When Pt2Si (I4/mmm) is measured, the volume is 15.49 Å³/atom (diffraction).
Task: estimate the MACE-MPA-0 (machine-learned potential) result for Pt2Si [I4/mmm, No. 139] (remark: doubtful).
Answer: average volume per atom 15.6 Å3/atom